Simulation summary

## Zr2Sn in Pnma, orthorhombic, (012) facet
DFT-r2SCAN results
vacuum work function: 3.9 eV

## MoIr5Pt3 in P4_2/mcm, tetragonal, (100) facet
DFT-r2SCAN results
vacuum work function: 5.3 eV

## Pt2B in Pnnm, orthorhombic, (120) facet
DFT-r2SCAN results
vacuum work function: 5.4 eV

## Sc6In5S11 in P-3m1, trigonal, (0001) facet
r2SCAN+rVV10 results
vacuum work function: 3.5 eV

## SrLa2Sb2Se3 in P4/nmm, (001) surface
r2SCAN+rVV10 results
vacuum work function: 2.9 eV

## ScNi4Si in Cmmm, orthorhombic, (221) facet, no spin
DFT-r2SCAN results
vacuum work function: 4.2 eV

## Mg2GaB in P-3m1, trigonal, (0001) facet
DFT-r2SCAN results
vacuum work function: 4.0 eV

## La3Cu4Sn4 in Immm, orthorhombic, (010) facet
DFT-r2SCAN results
vacuum work function: 4.0 eV

## 1T-TiTe2, (0001) facet
r2SCAN+D4 results
vacuum work function: 5.0 eV
observed: TiTe2 (1T-CdI2 type, P-3m1): work function 5.5 eV ((001) face, very-low-energy electron diffraction)

## BaNiAs2 in Cmcm, orthorhombic, (131) facet, no spin
DFT-r2SCAN results
vacuum work function: 3.4 eV

## V3Ni10Al in C2/m, monoclinic, (001) facet
DFT-r2SCAN results
vacuum work function: 4.8 eV

## Sc2GeTe in Cmcm, (010) surface
DFT-r2SCAN results
vacuum work function: 3.7 eV

## ZrPt5Si in P4/mmm, tetragonal, (112) facet
DFT-r2SCAN results
vacuum work function: 5.2 eV

## Ti5Ga2 in Imma, orthorhombic, (123) facet
DFT-PBEsol results
vacuum work function: 4.1 eV

## Hf3TaWSi3N in P-31m, (11-22) surface
DFT-PBEsol results
vacuum work function: 4.1 eV

## Ba2Ac3O2N2H in I4/mmm, (001) surface
r2SCAN+rVV10 results
vacuum work function: 2.4 eV

## CaRh3Ge2 in Imma, orthorhombic, (121) facet
DFT-r2SCAN results
vacuum work function: 4.3 eV

## TaW2Co2NiB3 in P2_1/c, monoclinic, (010) facet, no spin
DFT-r2SCAN results
vacuum work function: 4.7 eV

## MoAlGe in F222, (011) surface
DFT-r2SCAN results
vacuum work function: 4.4 eV

## Rh2TiSn in I4/mmm, tetragonal, (112) facet
DFT-PBEsol results
vacuum work function: 4.3 eV

## BaTaO3 in Pm-3m, (210) surface
r2SCAN+rVV10 results
vacuum work function: 2.2 eV

## Hf8C2O in C2/m, monoclinic, (001) facet
DFT-r2SCAN results
vacuum work function: 4.0 eV

## Zr19C16As4 in C2/m, monoclinic, (106) facet
DFT-r2SCAN results
vacuum work function: 4.2 eV

## Ru2AlGe in Fm-3m, (211) surface
DFT-r2SCAN results
vacuum work function: 4.5 eV